Computed values

We ran LDA on cubic Mg3InN (space group Pm-3m) and found that its Poisson's ratio from the Hill-averaged bulk and shear moduli is 0.230, its polycrystalline longitudinal sound velocity is 6.000 km/s, its transverse sound velocity v_t of the polycrystalline aggregate is 3.552 km/s and its Debye temperature Θ_D from the average sound velocity is 462.6 K.
We ran PBEsol on Hf2CuAl (space group Pmmm) and found that its Poisson's ratio from the Hill-averaged bulk and shear moduli is 0.324, its polycrystalline longitudinal sound velocity is 4.191 km/s, its transverse sound velocity v_t of the polycrystalline aggregate is 2.140 km/s and its Debye temperature Θ_D from the average sound velocity is 276.4 K.
We ran r2SCAN on cubic HfRuAl2 (space group F-43m) and found that its Poisson's ratio from the Hill-averaged bulk and shear moduli is 0.386.
We ran PBEsol on orthorhombic ScZrZn2 (space group Amm2) and found that its Poisson's ratio from the Hill-averaged bulk and shear moduli is 0.332, its polycrystalline longitudinal sound velocity is 4.842 km/s, its transverse sound velocity v_t of the polycrystalline aggregate is 2.427 km/s and its Debye temperature Θ_D from the average sound velocity is 307.7 K.
In experiments on BaO (Fm-3m), the Poisson's ratio is 0.282 (rock salt, 280 K, adiabatic, Hill average of single-crystal constants, ultrasonic pulse), the longitudinal speed of sound is 4.489 km/s (rock salt, 280 K, adiabatic, Hill average of single-crystal constants, ultrasonic pulse), the transverse speed of sound is 2.43 km/s (rock salt, 298 K, adiabatic, Hill average of single-crystal constants, ultrasonic pulse) and the Debye temperature is 297 K (rock salt, 296 K, from elastic constants, Hill average of single-crystal constants). We ran PBEsol on rocksalt barium oxide and found that its Poisson's ratio from the Hill-averaged bulk and shear moduli is 0.292, its polycrystalline longitudinal sound velocity is 4.563 km/s, its transverse sound velocity v_t of the polycrystalline aggregate is 2.472 km/s and its Debye temperature Θ_D from the average sound velocity is 299.2 K.
Experimentally, CsI (CsCl structure, Pm-3m) at ambient pressure has a transverse speed of sound of 1.267 km/s (polycrystal, derived from elastic constants and density, VRH average). Experimentally, CsI (CsCl type, Pm-3m) at ambient pressure has a Poisson's ratio of 0.256 (300 K, Hill average of measured single-crystal constants, ultrasonic pulse) and a longitudinal speed of sound of 2.225 km/s (286 K, Hill average from single-crystal constants, ultrasonic pulse). Experimentally, CsI (Pm-3m) has a Debye temperature of 126 K (from the elastic constants, on a single crystal). We ran LDA on CsCl-type CsI (space group Pm-3m) (at 0.5 GPa) and found that its Poisson's ratio from the Hill-averaged bulk and shear moduli is 0.259, its polycrystalline longitudinal sound velocity is 2.579 km/s, its transverse sound velocity v_t of the polycrystalline aggregate is 1.470 km/s and its Debye temperature Θ_D from the average sound velocity is 140.2 K.
When orthorhombic Y2PdSi (space group Amm2) is calculated with PBEsol, the Poisson's ratio from the Hill-averaged bulk and shear moduli is 0.314, the polycrystalline longitudinal sound velocity is 4.821 km/s, the transverse sound velocity v_t of the polycrystalline aggregate is 2.510 km/s and the Debye temperature Θ_D from the average sound velocity is 299.4 K.
We ran r2SCAN on cubic TaRu2In (space group Fm-3m) and found that its Poisson's ratio from the Hill-averaged bulk and shear moduli is 0.284, its polycrystalline longitudinal sound velocity is 5.591 km/s, its transverse sound velocity v_t of the polycrystalline aggregate is 3.071 km/s and its Debye temperature Θ_D from the average sound velocity is 405.2 K.
When cubic HfTi3CN3 (space group Pm-3m) is calculated with LDA, the Poisson's ratio from the Hill-averaged bulk and shear moduli is 0.216, the polycrystalline longitudinal sound velocity is 8.666 km/s, the transverse sound velocity v_t of the polycrystalline aggregate is 5.213 km/s and the Debye temperature Θ_D from the average sound velocity is 800.9 K.
When cubic KRbTe (space group F-43m) is calculated with WC, the Poisson's ratio from the Hill-averaged bulk and shear moduli is 0.304, the polycrystalline longitudinal sound velocity is 2.737 km/s, the transverse sound velocity v_t of the polycrystalline aggregate is 1.453 km/s and the Debye temperature Θ_D from the average sound velocity is 133.4 K.
We ran PBEsol on hexagonal Ba2CuZnGe2 (space group P-6m2) and found that its Poisson's ratio from the Hill-averaged bulk and shear moduli is 0.268, its polycrystalline longitudinal sound velocity is 3.774 km/s, its transverse sound velocity v_t of the polycrystalline aggregate is 2.123 km/s and its Debye temperature Θ_D from the average sound velocity is 237.8 K.
When cubic Ba2AlSbO6 (space group Fm-3m) is calculated with HISS+SOC, the Poisson's ratio from the Hill-averaged bulk and shear moduli is 0.250, the polycrystalline longitudinal sound velocity is 6.830 km/s, the transverse sound velocity v_t of the polycrystalline aggregate is 3.942 km/s and the Debye temperature Θ_D from the average sound velocity is 563.1 K.
When cubic Ta3Pd (space group Pm-3n) is calculated with HSE06, the Poisson's ratio from the Hill-averaged bulk and shear moduli is 0.304, the polycrystalline longitudinal sound velocity is 4.766 km/s, the transverse sound velocity v_t of the polycrystalline aggregate is 2.529 km/s and the Debye temperature Θ_D from the average sound velocity is 325.9 K.
When monoclinic Nb2TaMo (space group C2/m) is calculated with PBEsol, the Poisson's ratio from the Hill-averaged bulk and shear moduli is 0.398, the polycrystalline longitudinal sound velocity is 4.893 km/s, the transverse sound velocity v_t of the polycrystalline aggregate is 2.017 km/s and the Debye temperature Θ_D from the average sound velocity is 264.9 K.
We ran optB88-vdW on cubic TaNiGa (space group F-43m) and found that its Poisson's ratio from the Hill-averaged bulk and shear moduli is 0.277, its polycrystalline longitudinal sound velocity is 5.123 km/s, its transverse sound velocity v_t of the polycrystalline aggregate is 2.843 km/s and its Debye temperature Θ_D from the average sound velocity is 376.4 K.
When monoclinic Gd2La2ON3 (space group Pm) is calculated with r2SCAN, the Poisson's ratio from the Hill-averaged bulk and shear moduli is 0.252, the polycrystalline longitudinal sound velocity is 5.631 km/s, the transverse sound velocity v_t of the polycrystalline aggregate is 3.242 km/s and the Debye temperature Θ_D from the average sound velocity is 420.3 K.
When RbPN2 (space group Fd-3m) is calculated with r2SCAN, the Poisson's ratio from the Hill-averaged bulk and shear moduli is 0.218, the polycrystalline longitudinal sound velocity is 8.822 km/s, the transverse sound velocity v_t of the polycrystalline aggregate is 5.296 km/s and the Debye temperature Θ_D from the average sound velocity is 741.4 K.
When orthorhombic Zr2Ta2CoIrSi4 (space group C222) is calculated with PBEsol, the Poisson's ratio from the Hill-averaged bulk and shear moduli is 0.395, the polycrystalline longitudinal sound velocity is 5.008 km/s, the transverse sound velocity v_t of the polycrystalline aggregate is 2.087 km/s and the Debye temperature Θ_D from the average sound velocity is 279.6 K.
When cubic LiScAuIn (space group F-43m) is calculated with PBEsol, the Poisson's ratio from the Hill-averaged bulk and shear moduli is 0.260, the polycrystalline longitudinal sound velocity is 4.372 km/s, the transverse sound velocity v_t of the polycrystalline aggregate is 2.491 km/s and the Debye temperature Θ_D from the average sound velocity is 317.0 K.
We ran PBEsol on tetragonal RbMg4P2Bi (space group P4/mmm) (remark: doubtful: two programs disagree under PBEsol) and found that its Poisson's ratio from the Hill-averaged bulk and shear moduli is 0.347.
We ran PBEsol on orthorhombic Ca2AgAu (space group Amm2) and found that its Poisson's ratio from the Hill-averaged bulk and shear moduli is 0.318, its polycrystalline longitudinal sound velocity is 3.359 km/s, its transverse sound velocity v_t of the polycrystalline aggregate is 1.735 km/s and its Debye temperature Θ_D from the average sound velocity is 197.7 K.
We ran HSEsol on Ta3As (space group Pm-3n) and found that its Poisson's ratio from the Hill-averaged bulk and shear moduli is 0.292, its polycrystalline longitudinal sound velocity is 4.779 km/s, its transverse sound velocity v_t of the polycrystalline aggregate is 2.589 km/s and its Debye temperature Θ_D from the average sound velocity is 338.3 K.
We ran PBEsol on V6IrNi (space group Pm-3) and found that its Poisson's ratio from the Hill-averaged bulk and shear moduli is 0.293, its polycrystalline longitudinal sound velocity is 6.559 km/s, its transverse sound velocity v_t of the polycrystalline aggregate is 3.549 km/s and its Debye temperature Θ_D from the average sound velocity is 504.5 K.
When CdF2 (Fm-3m) is measured, the Poisson's ratio is 0.36 (fluorite, 295 K, Hill average of single-crystal constants, ultrasonic pulse), the longitudinal speed of sound is 4.829 km/s (fluorite, 295 K, Hill average of single-crystal constants, ultrasonic pulse), the transverse speed of sound is 2.26 km/s (fluorite, 295 K, Hill average of single-crystal constants, ultrasonic pulse) and the Debye temperature is 322.7 K (fluorite, 295 K, from elastic constants, Hill average of single-crystal constants, ultrasonic pulse). When fluorite CdF2 (space group Fm-3m) is calculated with LDA, the Poisson's ratio from the Hill-averaged bulk and shear moduli is 0.370, the polycrystalline longitudinal sound velocity is 5.163 km/s, the transverse sound velocity v_t of the polycrystalline aggregate is 2.345 km/s and the Debye temperature Θ_D from the average sound velocity is 339.1 K.